Computed values

1. Cu3Ni4ScO12 (Im-3): r2SCAN ΔE_f -1.23 eV per atom
2. KCr3(SO4)2(OH)6 (R-3m): r²SCAN+U (remark: the magnetic order is undecided) maximum on-site magnetic moment 2.44 μB, magnetisation μ_0M 0.13 T, energy by which FM order is favored over the best competing order -4 meV per magnetic atom; vs experimental value: ordered moment 1.1 μB (jarosite, for Cr)
3. TiNb2C2 (10-1) surface (C2/c): r2SCAN E_surf 2.01 J/m^2
4. TlDyS2 (R-3m): G0W0 from r²SCAN (remark: 4f levels left out) calculated E_g,dir − E_g (G0W0, no excitonic effects) 1.17 eV
5. RuAsP (P2/m): r2SCAN B_0 179 GPa
6. BaSrY4O8 (Pmc2_1): r2SCAN B_0 124 GPa
7. LuAuIn (P-62m): r2SCAN net spin moment 0.00 μB/atom
8. MnCo2Ga3 (P4/mmm): r2SCAN elastic shear modulus 64 GPa, tensile modulus 164 GPa
9. ZrFe3Co3Ga6 (P-1): r2SCAN cell volume per atom 13.6 Å3/atom
10. β-boron trioxide: the RPA on the bulk modulus (on r²SCAN's orbitals) RPA bulk modulus 178.4 GPa; vs experimental value: bulk modulus 169 GPa (powder, synchrotron X-ray diffraction in a diamond anvil cell)
11. YZnSn2 (P4/nmm): r2SCAN cell volume per atom 23.2 Å3/atom
12. BaCoO2 (P3_121): r²SCAN+U ΔE_f -2.09 eV per atom